Q: What does PBE give for HfS$_{8}$Sn$_{2}$Zr (space group No. 12) (uniaxial strain ε = -0.5% along [010])?
A: The calculated minimum vertical band gap is 0.366 eV.

Q: What does PBEsol give for GaInO$_{6}$Y$_{2}$ (space group No. 187) (under an applied pressure of 6 GPa)?
A: The calculated minimum vertical band gap is 2.632 eV.

Task: estimate the PBE+D3(BJ) result for Al$_{2}$Ga$_{3}$InN$_{6}$ (space group No. 8).
Answer: calculated minimum vertical band gap 1.780 eV

Task: estimate the PBE0@PBE result for In4Se3S (space group P3m1).
Answer: calculated minimum vertical band gap 1.840 eV

Q: What does PBE give for FeRbTe$_{2}$ (space group No. 15) (-0.75% equibiaxial strain in (100))?
A: The calculated minimum vertical band gap is 0.469 eV.

Q: What does PBE0@PBE give for wurtzite ZnS (space group P63mc) (+1.2% shear strain between [11-20] and [1-100])?
A: The calculated minimum vertical band gap is 3.931 eV.
In experiments on unstrained ZnS (2H, P63mc), the band gap is 3.91 eV (2 K, gap at Gamma).

Task: estimate the PBE result for HfNiSi (space group F-43m).
Answer: calculated minimum vertical band gap 1.181 eV

Task: estimate the GFN1-xTB (tight binding) result for Ge$_{4}$Si$_{3}$Sn (space group No. 25).
Answer: calculated minimum vertical band gap 0.425 eV

Task: estimate the GLLB-SC result for Cl$_{4}$CuIn (space group No. 10) (under an applied pressure of 8 GPa).
Answer: calculated minimum vertical band gap 2.861 eV

Q: What does HSE06 give for Se (space group No. 148)?
A: The calculated minimum vertical band gap is 2.322 eV.
Experiment gives Se (P3221) a smallest direct gap of 1.95 eV (at an unstated temperature).

Q: What does PBEsol give for Cd$_{5}$S$_{4}$Se (space group No. 160) (under an applied pressure of 6 GPa)?
A: The calculated minimum vertical band gap is 0.839 eV.

Task: estimate the HSE06@PBE result for AlAs$_{2}$Ga$_{3}$P$_{2}$ (space group No. 8).
Answer: calculated minimum vertical band gap 2.081 eV

Task: estimate the PBE result for a free-standing 2D crystal of Bi$_{2}$Se$_{4}$Sn (remark: doubtful: the gap is so narrow that the bands may be crossed or inverted).
Answer: calculated minimum vertical band gap 0.296 eV

Task: estimate the PBE0@PBE result for GeO$_{6}$Te$_{2}$ (space group No. 14) (+3% strain along the [001] axis, no transverse cell relaxation).
Answer: calculated minimum vertical band gap 6.198 eV

Q: What does r2SCAN+rVV10 give for InN$_{3}$ScY (space group No. 44)?
A: The calculated minimum vertical band gap is 1.966 eV.

Q: What does HSE06@PBE give for S$_{4}$SnZr (space group No. 156)?
A: The calculated minimum vertical band gap is 2.508 eV.

Q: What does HSE06@PBE give for rhombohedral InSe (under an applied pressure of 4.5 GPa)?
A: The calculated minimum vertical band gap is 1.201 eV.
Experiment gives InSe (rhombohedral, R3m) at ambient pressure a smallest direct gap of 1.35 eV.

Q: What does PBE0@PBE give for Ge$_{3}$O$_{8}$Sn (space group No. 12) (-1% equibiaxial strain in (001))?
A: The calculated minimum vertical band gap is 3.507 eV.

Task: estimate the PBE0 result for AlSb (space group No. 216) (lattice fixed to that of GaSb).
Answer: calculated minimum vertical band gap 3.054 eV
As measured, unstrained AlSb (zincblende, F-43m) has a smallest direct gap of 2.2 eV (300 K).

Q: What does PBEsol give for thortveitite-type In2Ge2O7 (space group C2/m) (+2.4% uniaxial strain along [001])?
A: The calculated minimum vertical band gap is 1.932 eV.
Experimentally, unstrained In2Ge2O7 (C2/m) has a band gap of 4.43 eV.

Task: estimate the GFN1-xTB (tight binding) result for ZrTi3O8 (space group C222) (+3% uniaxial strain along [001]).
Answer: calculated minimum vertical band gap 1.675 eV

Q: What does r2SCAN give for LiNaSb$_{2}$Se$_{4}$ (space group No. 25) (uniaxial strain ε = +2% along [001])?
A: The calculated minimum vertical band gap is 0.463 eV.

Q: What does revPBE give for zincite (OZn) (strained +5.4% in shear between [1$\bar{1}$00] and [0001])?
A: The calculated minimum vertical band gap is 0.753 eV.
Experimentally, unstrained OZn (hexagonal, P63mc) has a band gap of 3.3 eV.

Q: What does GW (G₀W₀@PBE) give for Al$_{2}$InN$_{4}$Sc (space group No. 6)?
A: The calculated minimum vertical band gap is 3.309 eV.

Task: estimate the HSE06@PBE result for Li8SrCdB4O12 (space group P2/m).
Answer: calculated minimum vertical band gap 5.287 eV

Q: What does GLLB-SC give for hexagonal SeZn (+3% equibiaxial strain in (0001))?
A: The calculated minimum vertical band gap is 1.860 eV.
In the lab, unstrained SeZn (wurtzite, P63mc) shows a band gap of 2.8 eV.

Task: estimate the HSE06@PBE result for Ga$_{6}$N$_{5}$P (space group No. 187).
Answer: calculated minimum vertical band gap 0.983 eV

Task: estimate the LDA (VWN) result for PbSiP2 (space group P3m1) (+0.8% biaxial strain in the (0001) plane) (remark: doubtful: the gap is so narrow that the bands may be crossed or inverted).
Answer: calculated minimum vertical band gap 0.648 eV

Q: What does LDA give for GaIn$_{3}$SSe$_{3}$ (space group No. 156) (-0.5% equibiaxial strain in (0001))?
A: The calculated minimum vertical band gap is 0.268 eV.

Q: What does mBJ give for Cd$_{2}$SSe (space group No. 115)?
A: The calculated minimum vertical band gap is 2.095 eV.

Task: estimate the HSE06 result for GeSi (space group No. 187) (-0.5% equibiaxial strain in (10$\bar{1}$0)).
Answer: calculated minimum vertical band gap 0.967 eV

Task: estimate the PBE result for O$_{5}$Ta$_{2}$ (space group No. 55).
Answer: calculated minimum vertical band gap 3.001 eV
In experiments on O5Ta2 (Amm2), the band gap is 4.0 eV (powder, diffuse reflectance).